When body-centered cubic K is calculated with DFT-r2SCAN (remark: doubtful), the atomic volume is 76 Å3/atom. Experiment gives it a volume of 71.77 Å³/atom (66 K, diffraction).

We ran DFT (LDA) on a (110) slab of B1 AlN (slab thickness = 8.6 Å) and found that its ionisation energy is 4.7 eV. In experiments on AlN (P63mc), the ionisation energy is 9.5 eV (air-exposed epitaxial film, unchanged after sputter and anneal, synchrotron ARUPS).